Calculations on Tl6SI4 (space group P4/mnc) with rVV10 yield a ΔE_f of -0.58 eV atom⁻¹. When it is measured, the formation enthalpy is -595 kJ/mol (at 298 K, by electromotive force measurements).

Calculations on Ba5In4Te4S7 (space group Imm2) with PBE0 yield a V/N of 32.2 Å^3/atom. Measurements on it find a volume of 31.43 Å³/atom (293 K, diffraction).

With PBE0, we obtain for alpha-CsCl (space group Pm-3m) (on the r2SCAN+rVV10 structure) a calculated direct gap E_g^dir of 7.40 eV. In the lab, CsCl (Pm-3m) shows a band gap of 8.3 eV (CsCl type, mostly low-temperature values).

Calculations on Gd3Ga5O12 garnet with PBEsol yield an a of 12.358 Å. As measured, Gd3Ga5O12 (Ia-3d) has a = 12.383 Å (garnet, single crystal, Czochralski-grown, slightly contaminated during growth).

With MS2, we obtain for rock-salt LaN an a of 5.272 Å. When it is measured, a = 5.3 Å (NaCl type).

With revPBE, we obtain for MgTa2O6 (space group P42/mnm) an a of 4.804 Å and a length of lattice vector c of 9.293 Å. Experimentally, it has a = 4.719, c = 9.213 Å (polycrystal, X-ray diffraction).

With HSE06, we obtain for FeBr2 (space group P-3m1) a calculated E_g of 3.53 eV.

With PBE, we obtain for filled skutterudite PrFe4P12 an elastic stiffness constant C33 of 322 GPa, an elastic stiffness constant C44 of 114 GPa and an elastic stiffness constant C66 of 114 GPa.

Calculations on Ca3Ga3TaSi2O14 (space group P321) with HSEsol yield a calculated E_g of 5.93 eV.

Calculations on D023 ZrAl3 (space group I4/mmm) with r2SCAN+D4 yield an a of 3.990 Å and a length of lattice vector c of 17.178 Å. When it is measured, a = 4.014, c = 17.315 Å (powder X-ray diffraction).

With SCAN, we obtain for Ag an incompressibility of 110 GPa. Experiment gives it a bulk modulus of 100.7 GPa (300 K).

Calculations on NaCl-type RbBr with r2SCAN+rVV10 yield a rigidity modulus μ of the isotropic aggregate of 7.47 GPa, an E (polycrystalline average) of 19.3 GPa, an isotropic transverse contraction ratio of 0.296, an elastic stiffness constant C11 of 40.4 GPa, an elastic stiffness constant C12 of 3.5 GPa and an elastic stiffness constant C13 of 3.5 GPa. Experimentally, it has a shear modulus of 6.5 GPa (298 K, Hill average of single-crystal elastic constants, ultrasonic), a Young's modulus of 16.71 GPa (NaCl structure, polycrystal, 298 K, Voigt-Reuss-Hill average of single-crystal constants, from single-crystal elastic constants), a Poisson's ratio of 0.267 (298.15 K), a C11 of 31.7 GPa (single crystal, 298 K, adiabatic) and a C12 of 5 GPa (cubic, single crystal, 300 K).